DFT results

Si5C3 (P-43m, #215); PBEsol0; calculated band gap E_g: 0.00 eV
In2PSb (R-3m); rev-vdW-DF2; calculated band gap E_g: 0.00 eV
wurtzite GaAs (P6_3mc, #186); HSE06 hybrid DFT; calculated band gap E_g: 0.93 eV [experiment: GaAs (ZnS type, F-43m): band gap 1.35 eV (298 K)]
Co3ZnSi5 (P3m1), +2.4% biaxial strain in the (0001) plane; DFT (PBE); calculated band gap E_g: 0.00 eV
Ga2Al2SbAs3 (Fmm2), +3.6% shear strain between [001] and [010]; WC; calculated band gap E_g: 0.54 eV
Cd2TiSnO6 (R3), -1% biaxial strain in the (0001) plane; HSE06 hybrid DFT; calculated band gap E_g: 3.84 eV
NaBiO3 (R-3c, #167); GW (G0W0@PBEsol); calculated band gap E_g: 1.16 eV [experiment: NaBiO3 (R-3): band gap 2.6 eV]
2H-WTe2, +0.75% biaxial strain in the (0001) plane; PBE0@PBE; calculated band gap E_g: 1.79 eV [experiment: WTe2 (1T', 6-layer polytype): band gap 0.06 eV (quantum spin Hall monolayer on bilayer graphene/6H-SiC, ARPES)]
TaNbO4 (Pmmm, #47), at 3 GPa; r2SCAN meta-GGA; calculated band gap E_g: 0.00 eV
Ge5Si3 (P3m1); HSE06@PBE; calculated band gap E_g: 0.95 eV
MoPt5 (Cm, #8), +3% biaxial strain in the (001) plane, other dimensions held; DFT (PBE); calculated band gap E_g: 0.00 eV
tetragonal BaTiO3 (P4mm), +1.6% biaxial strain in the (110) plane; TASK; calculated band gap E_g: 2.55 eV [experiment: unstrained BaTiO3 (P4mm): band gap 3.25 eV]
CoV2O6 (C2/m, #12); DFT-LDA; calculated band gap E_g: 0.00 eV
Ti2V2Si3Ge (Pmm2, #25), +3% uniaxial strain along [001], other dimensions held; DFT (PBE); calculated band gap E_g: 0.00 eV
rutile GeO2 (P42/mnm); r2SCAN meta-GGA; calculated band gap E_g: 2.40 eV [experiment: band gap 4.68 eV (rutile, 10 K, optical absorption)]
AgMnSi (F-43m, #216); DFT (PBE); calculated band gap E_g: 0.00 eV
Ga4SnO8 (C2/m, #12), +1.5% biaxial strain in the (100) plane; DFT (PBE); calculated band gap E_g: 1.70 eV
In3Ga5Se6S2 (P3m1), +1% biaxial strain in the (0001) plane; DFT-LDA; calculated band gap E_g: 0.37 eV
ZrWSe5 (I4mm), at 6 GPa; DFT-LDA; calculated band gap E_g: 0.00 eV
NaLuSe2 (R-3m, #166); HSE06@PBE; calculated band gap E_g: 2.89 eV
MgB2C2 (P-3m1, #164); HSE06@PBE; calculated band gap E_g: 2.83 eV
Y2Sc3N5 (R-3m, #166), -1% uniaxial strain along [0001]; PW91; calculated band gap E_g: 0.00 eV
Ta2AuMg (Pmmm, #47), on the lattice of Ta2AuAg; WC; calculated band gap E_g: 0.00 eV
InGaAl2Se6 (R3, #146); DFT (PBE); calculated band gap E_g: 0.22 eV
InGaS2 (P-6m2, #187), -1.5% uniaxial strain along [0001]; HSE06@PBE; calculated band gap E_g: 1.71 eV
Fe2CoPd (P4/mmm, #123), +4.5% shear strain between [100] and [001]; AM05; calculated band gap E_g: 0.00 eV
Fe3PtB4 (Pm), on the lattice of Fe3CoB4; DFT (PBEsol); calculated band gap E_g: 0.00 eV
LiAgGa2O4 (P3m1), -2.4% uniaxial strain along [0001]; revPBE+D3; calculated band gap E_g: 0.00 eV
zinc-blende ZnS (F-43m); DFT (PBE); calculated band gap E_g: 2.03 eV [experiment: band gap 3.68 eV (zincblende, 300 K)]
ZrPtS2Se2 (P2/m, #10); DFT-LDA; calculated band gap E_g: 0.28 eV
CaPbHfTiO6 (Pm, #6); DFT (PBEsol) (remark: doubtful: the cell's symmetry or starting geometry may have kept it from a lower structure); calculated band gap E_g: 2.70 eV
B2 AuZn, -3.6% biaxial strain in the (001) plane, other dimensions held; DFT (PBEsol); calculated band gap E_g: 0.00 eV [experiment: unstrained AuZn (CsCl type, Pm-3m): band gap 0 eV (a metal, no gap)]